Computed values

Within revPBE0, a neutral Cr vacancy in Cs2NaCrF6 in Fm-3m (40-atom cell) (remark: doubtful) is found to have a theoretical widest gap near the Fermi level of 2.490 eV.
Within HSE06, CdSnGeO4 in Pmc21 is found to have a theoretical widest gap near the Fermi level of 1.126 eV and a theoretical gap between filled and empty levels of 1.126 eV.
A neutral N vacancy (next to 2 Li, 2 Nb and 2 Sc) in LiSc2NbN4 in Fmm2 (32-atom cell) was studied in TASK (remark: doubtful: the moment doesn't fit the electron count, so bands are partly filled on this k-mesh), where its theoretical widest gap near the Fermi level equals 0.744 eV and its theoretical gap between filled and empty levels equals 0.000 eV.
Within r²SCANh, tetragonal FeAlO₄ in I4₁md (remark: not the ground state) is found to have a theoretical widest gap near the Fermi level of 0.641 eV, a theoretical gap between filled and empty levels of 0.641 eV and a largest spin moment on one atom of 2.398 μB.
Within TASK, the Sb_Sn defect in monoclinic SnGeBi₂Se₅ in Cm (1 in 4) is found to have a theoretical widest gap near the Fermi level of 0.563 eV and a theoretical gap between filled and empty levels of 0.000 eV.
Within DD-PBE0, the Pb_In defect (site 1 of 2) in monoclinic Ag₂In₂SiSe₆ in Cc (1 in 8) is found to have a theoretical widest gap near the Fermi level of 0.736 eV and a theoretical gap between filled and empty levels of 0.000 eV. In the lab, undoped Ag2In2SiSe6 (Cc) shows an optical gap of 1.72 eV (single crystal, 200 K).
Within HSE06, B substituting for Zn in Ba2ZnO3 in C2/c (1 in 4) (remark: doubtful: a hybrid seldom loses a moment, so this one has probably kept a false state from its start) is found to have a theoretical widest gap near the Fermi level of 3.845 eV, a theoretical gap between filled and empty levels of 0.000 eV, a net spin moment of the cell of 0.000 μB and a largest spin moment on one atom of 0.000 μB.
Within r²SCAN+D3(BJ)-ATM, La2STe2 in Cmc21 is found to have a theoretical widest gap near the Fermi level of 1.569 eV and a theoretical gap between filled and empty levels of 1.569 eV.
Within HSE06, the V_Ga[0] defect in orthorhombic ordered Ba₀.₅Sr₀.₅Ga₂O₄ in Imm2 (28-atom cell) is found to have a theoretical widest gap near the Fermi level of 2.448 eV, a theoretical gap between filled and empty levels of 1.201 eV, a net spin moment of the cell of 3 μB and a largest spin moment on one atom of 0.762 μB.
The As_S defect (site 3 of 6) in trigonal MgCd₂Zn₃S₆ in P3m1 (1 in 24) was studied in r²SCAN+D4 (remark: doubtful: the moment doesn't fit the electron count, so bands are partly filled on this k-mesh), where its theoretical widest gap near the Fermi level equals 1.040 eV and its theoretical gap between filled and empty levels equals 0.000 eV.
Within HSE06+D3(BJ), the Te_Se defect (site 1 of 2) in triclinic SeS₂ (selenium disulphide) in P1 (1 in 12) is found to have a theoretical widest gap near the Fermi level of 2.156 eV and a theoretical gap between filled and empty levels of 2.156 eV.
The V_P[0] defect (site 2 of 3) in orthorhombic Ga₃P₂As in C222 (24-atom cell) was studied in HSE06, where its theoretical widest gap near the Fermi level equals 0.319 eV and its theoretical gap between filled and empty levels equals 0.000 eV.
The Ca_Na defect in triclinic Na₂MgH₄Se₂O₁₀ in P1̄ (1 in 4) was studied in DD-RSH-CAM (remark: doubtful), where its theoretical widest gap near the Fermi level equals 5.077 eV.
cubic Mg₂SiO₄ (dimagnesium silicate) in Fd3̄m was studied in DD-PBE0, where its theoretical widest gap near the Fermi level equals 8.756 eV and its theoretical gap between filled and empty levels equals 8.756 eV. As measured, Mg2SiO4 (forsterite, Pnma) has a band gap of 7.8 eV.
Sb substituting for Pb (site 1 of 4) in Pb7Se2Te5 in P-1 (1 in 14) was studied in HSE06 (remark: doubtful: the cells may differ in a second way, such as a distortion that only some of them made, so their differences needn't come from the stated change), where its theoretical widest gap near the Fermi level equals 1.007 eV.
Within PBEsol, the In_Zn defect (site 1 of 4) in orthorhombic BeZn₇Te₈ in Amm2 (1 in 14) is found to have a theoretical widest gap near the Fermi level of 0.934 eV and a theoretical gap between filled and empty levels of 0.000 eV.
Within HSE06, the Cl_F defect (4-fold site) in tetragonal CsPb₂F₅ in I4/mmm (1 in 20) is found to have a theoretical widest gap near the Fermi level of 4.542 eV and a theoretical gap between filled and empty levels of 4.542 eV.
Within HSEsol, a freestanding sheet of NbO₂I is found to have a theoretical widest gap near the Fermi level of 1.943 eV and a theoretical gap between filled and empty levels of 1.943 eV.
Within r²SCAN+D3(BJ)-ATM, the P_Se defect (site 6 of 7) in monoclinic ordered Sn₀.₇₅Ge₀.₂₅S₀.₂₅Se₁.₇₅ in Cm (1 in 21) is found to have a theoretical widest gap near the Fermi level of 0.435 eV and a theoretical gap between filled and empty levels of 0.000 eV.
monoclinic AuGaS₂ in Cc was studied in r²SCAN+D3(BJ)-ATM, where its theoretical widest gap near the Fermi level equals 1.832 eV and its theoretical gap between filled and empty levels equals 1.832 eV.
The Er_Al defect in orthorhombic Ga₂Al₂N₃P in Cmm2 (1 in 8) was studied in PBEsol, where its theoretical widest gap near the Fermi level equals 0.447 eV and its theoretical gap between filled and empty levels equals 0.447 eV.
Within SOGGA11-X, the Bi_S defect in cubic BeCd₃S₄ in P4̄3m (1 in 16) is found to have a theoretical widest gap near the Fermi level of 1.550 eV, a theoretical gap between filled and empty levels of 0.000 eV, a net spin moment of the cell of 1 μB and a largest spin moment on one atom of 0.333 μB.
Within mBEEF, Zn substituting for In in In2BP3 in I-4m2 (1 in 10) (remark: doubtful: the moment doesn't fit the electron count, so bands are partly filled on this k-mesh) is found to have a theoretical widest gap near the Fermi level of 0.664 eV and a theoretical gap between filled and empty levels of 0.000 eV.
Within PBE0, the Cd_Hg[0] defect (site 3 of 3) in orthorhombic ordered Mg₀.₁₂₅Cd₀.₁₂₅Hg₀.₇₅Se in Amm2 (32-atom cell) is found to have a theoretical widest gap near the Fermi level of 1.001 eV and a theoretical gap between filled and empty levels of 1.001 eV.
rhombohedral Al₇P₄As₃ in R3 was studied in HSE06, where its theoretical widest gap near the Fermi level equals 2.196 eV and its theoretical gap between filled and empty levels equals 2.196 eV.
Within AK13, monoclinic SiSe₂ (silicon(IV) selenide) in P2₁/c is found to have a theoretical widest gap near the Fermi level of 3.317 eV and a theoretical gap between filled and empty levels of 3.317 eV. Experimentally, SiSe2 (phase not stated) has a band gap of 2.4 eV.
Within HSE06, the Ag_Zn defect in trigonal ordered Cd₀.₅Zn₀.₅Te in P3m1 (1 in 9) is found to have a theoretical widest gap near the Fermi level of 1.591 eV and a theoretical gap between filled and empty levels of 0.000 eV.
Within r2SCAN, Te substituting for V in zircon-type ScVO4 in I41/amd (1 in 8) is found to have a theoretical widest gap near the Fermi level of 2.132 eV and a theoretical gap between filled and empty levels of 0.850 eV. Measurements on undoped ScVO4 (I41/amd) find an optical gap of 3.49 eV (77 K, lowest band of the luminescence excitation spectrum).
The V_Cl[0] defect (1-fold site) in tetragonal Cs₂InCl₅ in I4mm (32-atom cell) was studied in HSE06, where its theoretical widest gap near the Fermi level equals 2.250 eV, its theoretical gap between filled and empty levels equals 1.596 eV, its net spin moment of the cell equals 1 μB and its largest spin moment on one atom equals 0.356 μB.
Within BLYP, Cd8SeTe7 in P3m1 is found to have a theoretical widest gap near the Fermi level of 0.419 eV and a theoretical gap between filled and empty levels of 0.419 eV.
Within r2SCAN, the Hg_Al defect in rhombohedral ZnAlAsS in R3m (1 in 16) is found to have a theoretical widest gap near the Fermi level of 1.489 eV and a theoretical gap between filled and empty levels of 0.000 eV.
Within DD-RSH-CAM, the Nb_Hf defect in monoclinic Hf₂TiGeO₈ in P2/m (1 in 4) is found to have a theoretical widest gap near the Fermi level of 2.594 eV, a theoretical gap between filled and empty levels of 1.707 eV and a largest spin moment on one atom of 0.515 μB.